Computed values

crystal & space group & system & experimental value & theory & average volume per atom [A^3/atom] \\
\hline
tetragonal TlCsGe₂Cl₆ & P4/mmm, no. 123 & - & - & PBEsol & 28 \\
orthorhombic GaB₅As₆ & Pmm2, no. 25 & ε_[001] = -3%, uniaxial & - & MACE-MPA-0 (machine-learned potential) & 15 \\
bcc elemental iron & Im3̄m, no. 229 & - & volume = 11.64 Å³/atom (10 K, diffraction) & LDA & 10 \\
orthorhombic disodium peroxide & Immm, no. 71 & - & NaO (P-62m): volume = 12.40 Å³/atom (diffraction) & PET-MAD-S 1.6+D3(BJ) (machine-learned potential) & 13 \\
hexagonal Y₃KS₃TeSe & P6̄, no. 174 & - & - & SevenNet-0 (machine-learned potential) & 42 \\
cubic Co₄NbTa & F4̄3m, no. 216 & - & - & PET-OMat-S (machine-learned potential) & 13 \\
cubic indium mononitride & - & -3% equibiaxial strain in (001) & unstrained InN (P63mc): volume = 15.39 Å³/atom (diffraction) & r²SCAN & 15 \\
Ge2SiN4 & R3m & - & - & PBE & 10 \\